Crystal & Space group & Case & Method & Computed band gap [eV] & lab value \\
\hline
Lu2Te3 & R-3c & - & HSE06 & 1.68 & - \\
La5MgPdSi3 & Imm2 & without spin polarization & r²SCAN & 0.00 & - \\
MnO(SeO3) & C2/m & - & r²SCAN+rVV10 & 0.99 & - \\
Ca3Mn3SnGe2 & P4/nmm & - & PBE & 0.00 & - \\
thiogallate-type CdAl2S4 & - & - & DD-RSH-CAM with spin-orbit coupling & 4.77 & band gap = 3.82 eV (single crystal, 295 K, transmittance and reflectance) \\
NaInS2 & P2 & - & HSE06 & 0.77 & NaInS2 (R-3m): band gap = 2.3 eV \\
NaGaSe2S2 & P1 & - & HSE06 & 2.13 & - \\
PbIn6I10 & P-31c & - & HSE06 & 1.37 & - \\
Ba3MoO6 & P-1 & - & HSE06 & 3.30 & - \\
NaB2CN & Pmma & - & HSE06 & 2.39 & - \\
RbPdAuS2 & Fddd & without spin polarization & r²SCAN+rVV10 & 1.44 & - \\
ordered TiNiGe0.5Si0.5 & P21/m & - & r²SCAN & 0.00 & - \\
CsSnIBr2 & P4/mbm & - & HSE06 & 0.85 & CsSnIBr2 (phase not stated): optical gap = 1.65 eV (Tauc plot) \\
LaAuO2F2 & C2/c & - & HSE06 & 2.38 & - \\
SnIr2Se5 & P2/m & - & HSE06 & 1.12 & - \\
LuCu5S4 & C2/c & - & r²SCAN & 1.53 & - \\